DFT results

With PBE, we obtain for Al5V [R-3c] (+2% biaxial strain in the (0001) plane, other dimensions held) an average DOS within approximately ±0.4 eV of the Fermi level of 0.389 states/eV per atom, a strain energy per atom of 8.283 meV/atom and an average in-plane stress (tensile positive) of 4.079 GPa.
Calculations on KNbO3 [Pm-3m] (+0.75% biaxial strain in the (001) plane) with LAK yield a volume of 13.5 Å3/atom. Experiment gives unstrained KNbO3 (P4mm) a volume of 12.98 Å³/atom (diffraction).
With LDA, we obtain for NaBi2 [Fd-3m] (remark: doubtful) an average DOS within approximately ±0.2 eV of the Fermi level of 0.635 states/eV per atom.
Calculations on α-silicon nitride (-1% biaxial strain in the (0001) plane) with mBJ yield a calculated band gap Eg of 6.25 eV. Measurements on unstrained Si3N4 (P31c) find an optical gap of 5.6 eV (powder, diffuse reflectance edge).
With PBEsol, we obtain for ZnCrSi [C2] a net spin moment of 0.25 Bohr magnetons per atom.
Calculations on ZrGeO4 [I41/a] (+2.4% biaxial strain in the (110) plane, other dimensions held) with HSE06@PBE yield a calculated direct band gap of 5.823 eV.
With modified Tersoff (force field), we obtain for hexagonal diamond silicon (+2.4% uniaxial strain along [1-100]) a lowest q = 0 optical phonon frequency ν_opt (minus sign if imaginary) of 184.6 cm⁻¹.
Calculations on cubic yttrium oxide with SevenNet-l3i5 (machine-learned potential) yield a ΔEf of -3.56 eV per atom. Experimentally, it has a formation enthalpy of -1907 kJ/mol (298 K).
Calculations on SnHfSi2O8 [I-4m2] with PBEsol yield an effective mass of electrons of 0.42 m0.
With PW91, we obtain for SnSb2Te4 [I-4m2] a calculated band gap Eg of 0.00 eV.
With PBE, we obtain for MgZn3O4 [P3m1] (-2.25% biaxial strain in the (10-10) plane, other dimensions held) an effective mass of electrons of 0.21 m0.
With r2SCAN, we obtain for ordered Cd0.5Zn0.5S0.5Se0.5 [P3m1] (+1.5% biaxial strain in the (11-20) plane) an effective mass of electrons of 0.14 m0.